r2SCAN meta-GGA run on lead silver tin sulfide PbAg2SnS4 (space group I222), starting from the I222 structure, form 1 finished: lattice constant a = 6.902 Å, lattice constant b = 7.304 Å, lattice constant c = 7.601 Å, density = 5.805 g/cm³, mean distance to the nearest neighbour = 2.507 Å, shortest distance from Pb to another atom = 3.084 Å
r2SCAN meta-GGA run on TiSi2C3 (space group P3m1), at 6 GPa finished: lattice constant a = 3.117 Å, lattice constant c = 15.57 Å, density = 3.552 g/cm³, mean distance to the nearest neighbour = 1.901 Å, mean distance from the Ti site to its 4 nearest neighbours = 1.984 Å
r2SCAN meta-GGA run on thallium tin selenide Tl4SnSe8 (space group R3m), -0.75% [0001] uniaxial strain finished: lattice constant a = 8.174 Å, lattice constant c = 19.75 Å, density = 6.835 g/cm³, mean distance to the nearest neighbour = 2.706 Å, shortest distance from Se to its first shell of neighbours = 2.665 Å, longest distance from Se to its first shell of neighbours = 2.945 Å
r2SCAN meta-GGA run on ScPt2Ag intermetallic (space group P4/mmm) finished: lattice constant a = 4.118 Å, lattice constant c = 3.859 Å, density = 13.78 g/cm³, mean distance to the nearest neighbour = 2.822 Å
DFT (PBEsol) run on BaN6 (space group P21/m) finished: lattice constant a = 5.420 Å, lattice constant b = 4.331 Å, lattice constant c = 9.533 Å, density = 3.330 g/cm³, mean distance to the nearest neighbour = 1.418 Å, β of the conventional cell = 99.32 °; vs measured: a = 5.448, b = 4.399, c = 9.613 Å (single crystal, single-crystal X-ray diffraction, on the paper's own axes), density = 3.22 g/cm³
DFT (PBEsol) run on MgZnO2 (space group I-42d), +1.5% biaxial strain in the (001) plane finished: lattice constant a = 4.610 Å, lattice constant c = 8.983 Å, density = 4.233 g/cm³, mean distance to the nearest neighbour = 1.976 Å, shortest distance from O to its first shell of neighbours = 1.973 Å, longest distance from O to its first shell of neighbours = 1.985 Å
r2SCAN meta-GGA run on X2-Sc2SiO5, ε_biax = -0.75% in the (001) plane finished: lattice constant a = 13.60 Å, lattice constant b = 6.390 Å, lattice constant c = 10.04 Å, density = 3.509 g/cm³, mean distance to the nearest neighbour = 1.770 Å, shortest distance from O to its first shell of neighbours = 1.618 Å; vs measured: unstrained Sc2SiO5 (C2/c): density = 3.49 g/cm³
r2SCAN meta-GGA run on Mg3Y4Sn intermetallic (space group R-3m) finished: lattice constant a = 5.336 Å, lattice constant c = 26.16 Å, density = 4.227 g/cm³, mean distance to the nearest neighbour = 3.218 Å
HSE06 hybrid DFT run on Hf2SiGeO8 (space group Pmma) (remark: doubtful: two programs disagree under PBEsol) finished: lattice constant a = 6.383 Å, lattice constant c = 13.11 Å, mean distance from the Hf site to its 6 nearest neighbours = 2.052 Å
DFT (PBEsol) run on SiP2O7 (space group P63/m), -1% biaxial strain in the (0001) plane finished: lattice constant a = 4.692 Å, lattice constant c = 12.09 Å, density = 2.912 g/cm³, mean distance to the nearest neighbour = 1.549 Å, shortest distance from P to its first shell of neighbours = 1.520 Å, longest distance from P to its first shell of neighbours = 1.569 Å; vs measured: unstrained SiP2O7 (AIII, monoclinic, P21/c): density = 3.046 g/cm³ (single crystal, X-ray density, X-ray diffraction)
HSE06 hybrid DFT run on strontium hafnium lead oxide SrHfPb2O6 (space group F-43m) finished: lattice constant a = 8.332 Å, density = 8.917 g/cm³, mean distance to the nearest neighbour = 2.237 Å
r2SCAN meta-GGA run on alpha-B2O3 (space group P3121), +3% [0001] uniaxial strain finished: lattice constant a = 4.341 Å, lattice constant c = 8.606 Å, density = 2.470 g/cm³, mean distance to the nearest neighbour = 1.367 Å, shortest distance from B to its first shell of neighbours = 1.365 Å, longest distance from B to its first shell of neighbours = 1.374 Å; vs measured: unstrained B2O3 (B2O3-I (hexagonal), P3121): density = 2.56 g/cm³; unstrained B2O3 (P3121): a = 4.336, c = 8.34 Å
r2SCAN+D3(BJ) run on C4H5BrN2O (space group P-1), at 1 GPa finished: lattice constant a = 6.167 Å, lattice constant b = 6.840 Å, lattice constant c = 7.035 Å, density = 2.231 g/cm³, mean distance to the nearest neighbour = 1.226 Å, shortest distance from H to its first shell of neighbours = 1.008 Å
rev-vdW-DF2 run on Mo3VS8 (space group P-6m2), +1.5% biaxial strain in the (0001) plane finished: lattice constant a = 3.214 Å, lattice constant c = 24.24 Å, density = 4.560 g/cm³, mean distance to the nearest neighbour = 2.406 Å, shortest distance from S to its first shell of neighbours = 2.366 Å, longest distance from S to its first shell of neighbours = 2.420 Å
r2SCAN meta-GGA run on HgCu2GeSe2Te2 (space group C2) finished: lattice constant a = 12.91 Å, lattice constant b = 5.997 Å, lattice constant c = 5.985 Å, density = 6.525 g/cm³, mean distance to the nearest neighbour = 2.493 Å, β of the conventional cell = 116.7 °
r2SCAN meta-GGA run on Hf6Zn4InPb intermetallic (space group I4/mmm), ε_biax = +2% in the (001) plane finished: lattice constant a = 4.447 Å, lattice constant c = 23.68 Å, density = 11.73 g/cm³, mean distance to the nearest neighbour = 2.894 Å, shortest distance from Pb to its first shell of neighbours = 3.145 Å, longest distance from Pb to its first shell of neighbours = 3.222 Å
DFT (PBEsol) run on Fe5Al3 intermetallic (space group Cmmm), -0.75% [001] uniaxial strain finished: lattice constant a = 5.641 Å, lattice constant b = 7.971 Å, lattice constant c = 3.946 Å, density = 6.741 g/cm³, mean distance to the nearest neighbour = 2.413 Å, shortest distance from Fe to its first shell of neighbours = 2.390 Å
r2SCAN meta-GGA run on cesium lithium iron chloride Cs2LiFeCl6 (space group Fm-3m) (remark: not the ground state) finished: lattice constant a = 10.13 Å, density = 3.461 g/cm³, mean distance to the nearest neighbour = 2.668 Å
r2SCAN meta-GGA run on strontium scandium carbide Sr4Sc2C (space group I41/amd), 4.5 GPa finished: lattice constant a = 5.379 Å, lattice constant c = 30.07 Å, density = 3.454 g/cm³, mean distance to the nearest neighbour = 2.754 Å, shortest distance from C to its first shell of neighbours = 2.492 Å, longest distance from C to its first shell of neighbours = 2.695 Å
r2SCAN meta-GGA run on calcium magnesium nitride Ca6Mg2N (space group Fm-3m) finished: lattice constant a = 10.33 Å, density = 1.829 g/cm³, mean distance to the nearest neighbour = 2.703 Å
DFT (PBEsol) run on Ir3Co4 (space group R3m), +1% uniaxial strain along [1-100] finished: lattice constant a = 2.639 Å, lattice constant c = 43.21 Å, density = 15.62 g/cm³, mean distance to the nearest neighbour = 2.510 Å, shortest distance from Co to its first shell of neighbours = 2.435 Å, longest distance from Co to its first shell of neighbours = 2.639 Å
HSE06 hybrid DFT run on Ba6SSe3Te2 (space group C2/m), -1.6% biaxial strain in the (100) plane finished: lattice constant a = 20.85 Å, lattice constant b = 4.678 Å, lattice constant c = 9.391 Å, density = 5.018 g/cm³, mean distance to the nearest neighbour = 3.272 Å, shortest distance from Ba to its first shell of neighbours = 3.229 Å
r2SCAN meta-GGA run on hafnium nickel silicide Hf2NiSi2 (space group C2/m), ε_biax = +1.2% in the (001) plane finished: lattice constant a = 9.782 Å, lattice constant b = 3.900 Å, lattice constant c = 9.321 Å, density = 10.02 g/cm³, mean distance to the nearest neighbour = 2.460 Å, shortest distance from Ni to its first shell of neighbours = 2.275 Å
DFT (PBEsol) run on ScFe2Ga4 intermetallic (space group I4/mmm) finished: lattice constant a = 6.300 Å, lattice constant c = 4.971 Å, density = 7.332 g/cm³, mean distance to the nearest neighbour = 2.533 Å, shortest distance from Fe to its first shell of neighbours = 2.486 Å, longest distance from Fe to its first shell of neighbours = 2.589 Å